First-principles data

LaRh4In4 (space group P4/nmm) / r²SCAN / mean atomic volume: 19.5 Å3/atom
HF with O=C(O)C1CC1, 160 °C, 3000 Pa / B3LYP-D3(BJ) (remark: the pressure is the additive's, beside 1,000 Pa of HF) / helper's saddle-point energy on nitride: -0.29 eV / transition state energy on oxide with the additive: 0.11 eV
PbSnO3 (space group Fd-3m) / HSE / calculated electronic band gap: 0.00 eV [measured: band gap = 2.8 eV (powder, UV-vis diffuse reflectance)]
TiN on 2.5 nm HfO2 and 0.5 nm SiO2, oxygen plane with 2 N, contact plane with 2 Sc / drift-diffusion with the PBEsol/HSE06 barrier / transistor threshold voltage VTH: -0.337 V / channel charge density: 17.9 10¹²/cm²
MoPt2-type VPt₂ / GGA-PBE / magnetization M: 0.00 μ_B/atom
SrBiO₂I (space group Cmmm) / DD-r2SCANH with spin-orbit coupling / calculated electronic band gap: 4.12 eV
LaBi2O4Br (space group P4/mmm) / r2SCAN+D4 / D_calc: 7.94 g/cm^3 / decomposition energy (negative if stable): -69 meV per atom
Tl₂EuTe₂ (space group P3̄m1), face: (0 0 1) / r2SCAN, with faces that a learned potential relaxed and DFT didn't / E_form of a 5 nm particle from MLFF-relaxed slabs not re-relaxed in DFT: -0.890 eV/atom